tetragonal PtNiLiSb (No. 129)
functional: GGA-PBEsol
lowest plasma frequency of any direction: 4.58 eV
highest plasma frequency of any direction: 6.01 eV
plasma frequency along a: 4.58 eV
plasma frequency along b: 4.58 eV
plasma frequency along c: 6.01 eV
root-mean-square Fermi velocity: 5.06 10⁵ m/s

(0001) rhombohedral KSiB3 surface (No. 166)
functional: r2SCAN+rVV10
surface energy: 1.04 J/m²

Co6Ni9Ga (R-3m)
functional: r²SCAN
density: 9.19 g/cm³
energy above competing phases: 77 meV/atom
cohesive energy: 4.58 eV/atom
states at Fermi level: 1.09 per eV per atom

tetragonal ZnMgS2 (No. 122)
functional: HSE
lattice thermal conductivity along a at 300 K by the Boltzmann equation in HSE06: 14.30 W/(m K)
lattice thermal conductivity along b at 300 K by the Boltzmann equation in HSE06: 14.30 W/(m K)
lattice thermal conductivity along c at 300 K by the Boltzmann equation in HSE06: 15.53 W/(m K)
free path beyond which half of the heat is carried at 300 K by the Boltzmann equation in HSE06: 187.4 nm
mean lattice thermal conductivity with one isotope of each element at 300 K by the Boltzmann equation in HSE06: 15.22 W/(m K)
share of the heat-carrying phonons' scattering that is by four-phonon collisions at 300 K by the Boltzmann equation in HSE06: 8.4 %

trigonal WTaInAsSe2 (No. 156)
functional: r2SCAN+rVV10
volume: 21.1 Å³ per atom

cubic V6GeSi (No. 200)
functional: r²SCAN
formation energy: -0.45 eV per atom

Li2LaScCd2Sb4 (P-3m1)
functional: GGA-PBEsol
formation energy: -0.65 eV per atom

tetragonal Sn5TiO12 (No. 113)
functional: HSE
calculated band gap: 2.84 eV

chalcopyrite CdSiAs2
functional: DD-RSH-CAM with spin-orbit coupling
calculated excess of the least direct gap over the band gap by DD-RSH-CAM: 0.00 eV

(0 1 0) orthorhombic Al2Cr3Ge4 surface (No. 43)
functional: r²SCAN
surface energy: 0.89 J/m²

NZP-type CaZr4P6O24
functional: r²SCAN
shear modulus: 45 GPa
Young's modulus: 116 GPa

rhombohedral W2O11P2 (No. 166)
functional: r2SCAN+U, of the electrons alone, at long wavelengths
birefringence: 0.214
refractive index: 2.220

Ag3CuSi2Te6 (P1)
functional: r2SCAN+rVV10
calculated band gap: 0.50 eV

AuInSiTe4 (I-4)
functional: r²SCAN
density: 6.31 g/cm³
energy above competing phases: 29 meV/atom
cohesive energy: 3.01 eV/atom

rhombohedral NiS
functional: r²SCAN
calculated band gap: 0.00 eV
expt.: NiS (hexagonal NiAs-type, low-temperature phase, P63/mmc): band gap = 0.15 eV (single crystal, optical reflectivity)

trigonal TiZnN2 (No. 156)
functional: r2SCANh
magnetic moment: 0.00 μB per atom